Formula	Symmetry	Case	measured	Method	Result
RhCoPtAl<sub>3</sub>	P4mm	-	-	PBE	DOS near E<sub>F</sub> (about ±0.2 eV) 0.400 states/eV per atom; DOS spin polarization near E<sub>F</sub> 22.87 %; highest spin magnetic moment among all atomic sites 0.735 μ_B
HfZrC<sub>2</sub>	P4/mmm	-4.5% axial strain along [100] at fixed cross-section	-	rSCAN	DOS near E<sub>F</sub> (about ±0.2 eV) 0.120 states/eV per atom
InGa<sub>3</sub>Al<sub>2</sub>P<sub>6</sub>	P3m1	-	-	PBEsol	calculated direct band gap 1.225 eV
InAlO3	R-3	-	-	PBEsol	C13 117.0 GPa; C33 317.4 GPa; C44 81.80 GPa; ν<sub>VRH</sub> 0.301; longitudinal sound speed in the polycrystalline material 7.323 km s⁻¹; aggregate shear-wave velocity V<sub>S</sub> 3.908 km s⁻¹
AlB2-type TaB<sub>2</sub>	P6/mmm	+1.5% biaxial strain in (0001), no Poisson relaxation	unstrained TaB2 (P6/mmm): band gap 0 eV (metallic, no gap)	PBEsol	calculated VBM–CBM gap 0.00 eV
WZrS<sub>2</sub>Te<sub>2</sub>	P-6m2	-	-	HSE06	calculated VBM–CBM gap 0.00 eV
SnGe2O6	C2/c	+1% biaxial strain in the (001) plane	-	PBEsol	calculated VBM–CBM gap 2.17 eV
KBiTi<sub>2</sub>O<sub>6</sub>	I-42m	-	-	PBE	mean atomic volume 12.1 A^3/atom
ScGeSbTe<sub>4</sub>	Cmme	-	-	r2SCAN	mean atomic volume 30.4 A^3/atom
WHfTe<sub>4</sub>	-	nanosheet, under an in-plane biaxial strain of +1%	-	PBEsol	work function φ 5.11 eV
In<sub>2</sub>AlAs<sub>2</sub>Sb	P3m1	at a pressure of 6 GPa	-	SCAN	mean atomic volume 25.8 A^3/atom
Cs<sub>2</sub>Ga<sub>2</sub>Br<sub>3</sub>Cl<sub>3</sub>	Fmm2	-	-	PBEsol	formation energy -1.39 eV atom⁻¹
InNbS<sub>4</sub>	R-3m	-	-	LDA	DOS near E<sub>F</sub> (about ±0.2 eV) 0.485 states/eV per atom; Voigt–Reuss–Hill shear modulus 36.58 GPa; Young's modulus (Voigt–Reuss–Hill average) 96.69 GPa; C11 165.4 GPa; C12 54.80 GPa; C13 65.20 GPa
Al4SbPAs2	Pm	-	-	HSE06@PBE	calculated direct band gap 1.329 eV
B2 AlRu	Pm-3m	uniaxially strained by -1% along [111]	unstrained AlRu (Pm-3m): volume 13.39 Å³/atom (diffraction)	SevenNet-l3i5 (machine-learned potential)	mean atomic volume 13.5 A^3/atom
hcp Ag	P63/mmc	-3% biaxial strain in the (0001) plane, other dimensions held	unstrained Ag (phase not stated): band gap 0 eV (a metal, no gap)	LDA	calculated VBM–CBM gap 0.00 eV